Calculated properties

LaSi2N3Cl2 (space group R32) | r2SCAN meta-GGA | ε_∞ (r2SCAN) 4.02
Ag3As2O6 (space group P63/mcm) | r2SCAN meta-GGA | bulk modulus K 123 GPa
monoclinic GeAs | HSE06 hybrid DFT | calculated direct band gap 0.74 eV [expt.: band gap = 0.8 eV (monoclinic layered, single crystal, 77 K, scanning tunnelling spectroscopy)]
Cd4Se3S (space group I-42m) | r2SCAN meta-GGA | E_form -0.77 eV per atom
LaDyGe (space group I4/mmm) | r2SCAN meta-GGA (remark: 4f moments left out) | largest local moment 0.24 μ_B | μ_0M 0.11 T | modulus of the electron spin polarization P(E_F) 33 % | E(lowest non-FM order) − E(FM) 13 meV per magnetic atom
CaAl3 (space group P63/mmc) | r2SCAN meta-GGA | magnetic moment per atom 0.00 Bohr magnetons per atom
CaAc2ZrTe6 (space group P21/c) | rev-vdW-DF2 | E_form -1.39 eV per atom
rhombohedral GeSe (space group R3m) | r²SCAN+rVV10 | cell volume per atom 23.0 Å³ per atom [expt.: GeSe (Pnma): volume = 22.91 Å³/atom (diffraction)]
RhTi3V4S14 (space group P1) | r2SCAN meta-GGA | cell volume per atom 18.5 Å³ per atom
CuHgAlTe3 (space group C222) | r²SCAN+rVV10 | cell volume per atom 29.4 Å³ per atom
HfGe3O8 (space group P2/c) | r2SCAN meta-GGA | crystal density 6.98 g/cm3 | decomposition energy (negative if stable) 92 meV atom⁻¹ | cohesive energy 5.60 eV per atom
TaSbO4 (space group Cc) | r2SCAN meta-GGA | cell volume per atom 13.7 Å³ per atom [expt.: TaSbO4 (Pnna): volume = 13.37 Å³/atom (diffraction)]
TiRh3Al2 (space group C2/m) | r2SCAN meta-GGA | E_form -1.10 eV per atom
Li2La5Y3Si6O24(O2) (space group P3) | r2SCAN meta-GGA | E_form -3.35 eV per atom
Ba3Ge4Se (space group I4/mcm) | HSE06 hybrid DFT | calculated bandgap 0.90 eV
TlAgO2 (space group R-3m) | r2SCAN meta-GGA | bulk modulus K 105 GPa
Lu5Pd2Cu2(109) (space group I4/mmm) | r2SCAN meta-GGA | work function Φ 3.39 eV
MnHf29N40 (space group C2/m) | r2SCAN meta-GGA | cell volume per atom 13.0 Å³ per atom
ordered K2Se0.5S0.5 (space group P4/mmm) | QSGW with the vertex | QP energy gap at the vertex-corrected QSGW level 4.40 eV | minimum direct band gap from QSGW with vertex corrections 4.42 eV
CaIn2P2 (space group P-6m2), hydrogen interstitial | r²SCAN, against HSE06's band edges | E_C − E_D 0.38 eV | min(E_T − E_V, E_C − E_T) for the deepest defect level 0.37 eV | acceptor transition level relative to the valence band maximum 0.37 eV | H⁺ interstitial formation energy at the valence band edge 1.45 eV
Cd15ZnSe16S16 (space group P1) | r2SCAN meta-GGA | crystal density 5.36 g/cm3 | decomposition energy (negative if stable) 85 meV atom⁻¹ | cohesive energy 2.65 eV per atom
BaBiCl5 (space group C2/c), spin-unpolarized | HSEsol | calculated direct band gap 3.34 eV | crystal density 3.45 g/cm3
CsLaIr4Ge4(001) (space group P4/nmm) | r2SCAN meta-GGA | γ_surf 0.32 J/m2
PtTe (space group P42/mmc) | r²SCAN+rVV10 | G 15 GPa | Young's modulus of elasticity 43 GPa
TaAsO4 (space group Pna21) | r2SCAN meta-GGA | bulk modulus K 75 GPa
Pt3PbSb2(010) (space group Cmcm) | r2SCAN meta-GGA | r2SCAN E_ads(H2S, molecular) -0.15 eV
Rh6InAl4Sn (space group Pmmm) | r2SCAN meta-GGA | magnetic moment per atom 0.00 Bohr magnetons per atom
LaZr4SbN2 (space group Cmcm) | r2SCAN meta-GGA | cell volume per atom 19.9 Å³ per atom
CoAlF6 (space group Fm-3m) | r2SCAN meta-GGA | cell volume per atom 12.7 Å³ per atom
Sc3Zr4MoN8 (space group I4/mmm) | r2SCAN meta-GGA | cell volume per atom 11.5 Å³ per atom
ordered WTe0.5Se1.5 (space group P63/mmc) | HSE06 hybrid DFT | calculated direct band gap 1.66 eV | calculated E_gap with SO coupling 1.37 eV
Ba4HfBi4 (space group P-43n) | HSE06 hybrid DFT | calculated direct band gap 1.43 eV | calculated E_gap with SO coupling 0.97 eV